DFT results

defect chalcopyrite MgGa<sub>2</sub>Se<sub>4</sub>; HSEsol; computed band gap 2.92 eV [experimental value: band gap = 2.96 eV (defect chalcopyrite-like, tetragonal, powder, 300 K, UV-Vis-NIR diffuse reflectance)]
Rb<sub>3</sub>TaS<sub>4</sub> [I-43m, No. 217]; HSE06 hybrid DFT; computed least direct gap 3.57 eV
LuYO<sub>3</sub> [R-3, No. 148]; DFT (PBE); net magnetic moment 0.00 μB per atom
Tl<sub>3</sub>VO<sub>4</sub> [P6<sub>3</sub>, No. 173]; DFT (PBE); formation energy -1.56 eV per atom
Cu4TiTe4 [Amm2]; r2SCAN meta-GGA; density 6.29 g/cm³; energy above competing phases 118 meV/atom; cohesive energy 3.50 eV/atom; states at Fermi level 0.34 per eV per atom
NaAuF<sub>4</sub> [P4<sub>2</sub>/m, No. 84]; r2SCAN meta-GGA; volume 17.4 Å³ per atom [experimental value: NaAuF4 (I4/mcm): volume = 13.90 Å³/atom (diffraction)]
MgNi<sub>2</sub>MnO<sub>4</sub> [P2, No. 3]; r²SCAN+U; formation energy -1.87 eV per atom
Ce<sub>2</sub>CoCu<sub>3</sub>Si<sub>4</sub> [P4<sub>2</sub>/nnm, No. 134]; r2SCAN meta-GGA; density 6.60 g/cm³; energy above competing phases 9 meV/atom; cohesive energy 4.92 eV/atom; states at Fermi level 0.74 per eV per atom
Rb<sub>2</sub>AuRhBr<sub>6</sub> [Fm-3m, No. 225]; HSE06 hybrid DFT; computed band gap 0.44 eV
RbCuCd<sub>3</sub>S<sub>4</sub> [I-4m2, No. 119]; r2SCAN meta-GGA; formation energy -0.65 eV per atom
NbS<sub>2</sub>Br<sub>2</sub> [C2/m, No. 12]; HSE06+D3; computed band gap 2.32 eV
Pb3O2(SeO3) [Cmc21]; DFT (PBE); volume 22.2 Å³ per atom
LaRh4B [P6/mmm], no spin; r2SCAN meta-GGA; volume 15.6 Å³ per atom
ZrRu2Be [Fm-3m]; r2SCAN meta-GGA; net magnetic moment 0.00 μB per atom
YPt<sub>2</sub>Si<sub>2</sub> [I4/mmm, No. 139]; r2SCAN meta-GGA; formation energy -1.09 eV per atom
Ba2Hf3O8 [Cmmm]; r²SCANh; computed band gap 4.81 eV
Tl-1201 (TlSr<sub>2</sub>CuO<sub>5</sub>); r2SCAN meta-GGA; formation energy -1.80 eV per atom
Fe<sub>3</sub>O<sub>4</sub> [Imma, No. 74], transition: Curie; r²SCAN+U fit to orders; mean-field Curie temperature by the fit to orders 873 K
BaPd<sub>2</sub>H [Fd-3m, No. 227]; r2SCAN meta-GGA; volume 18.1 Å³ per atom
Cu2PtCl6 [R-3]; r²SCAN+rVV10; density 4.72 g/cm³; energy above competing phases 19 meV/atom; cohesive energy 3.19 eV/atom
Hf<sub>2</sub>Ti<sub>7</sub>C<sub>6</sub> [R-3, No. 148]; r2SCAN meta-GGA; formation energy -0.83 eV per atom
ScVO3 [Cc], element: V; r²SCAN+U+V; mean U by linear response in r2SCAN 5.72 eV; mean V to the ligands by linear response in r2SCAN 1.11 eV
NiMnFe2O6 [R3]; r²SCAN+U; density 5.44 g/cm³
KNdTe4 [P4/nbm]; r²SCAN+rVV10; density 5.52 g/cm³; energy above competing phases -4 meV/atom
La<sub>5</sub>CuGe<sub>3</sub> [P6<sub>3</sub>/mcm, No. 193]; r2SCAN meta-GGA; volume 28.0 Å³ per atom
ScCo3Al2 [P-3m1]; DFT (PBE); density 5.99 g/cm³; energy above competing phases 23 meV/atom; cohesive energy 4.85 eV/atom; states at Fermi level 0.27 per eV per atom
CaFeO<sub>3</sub> [Im-3, No. 204]; DFT (PBEsol); net magnetic moment 0.64 μB per atom
CaFe<sub>3</sub>Tc<sub>4</sub>O<sub>12</sub> [Im-3, No. 204]; r2SCAN meta-GGA; computed least direct gap 0.43 eV
MgTi<sub>2</sub>O<sub>4</sub> [Cmcm, No. 63]; r2SCAN meta-GGA; computed band gap 0.00 eV
Ag<sub>2</sub>B<sub>4</sub>O<sub>7</sub> [P-6, No. 174]; r²SCAN+rVV10; density 4.82 g/cm³; energy above competing phases 57 meV/atom; cohesive energy 5.97 eV/atom
LiNiSn [P6<sub>3</sub>/mmc, No. 194]; derived from the RPA on formation and cohesion (on PBEsol's orbitals); formation energy per Li atom by the RPA -1.07 eV
NaLi<sub>2</sub>VO<sub>4</sub> [Pmn2<sub>1</sub>, No. 31]; HSE06 hybrid DFT; computed band gap 5.72 eV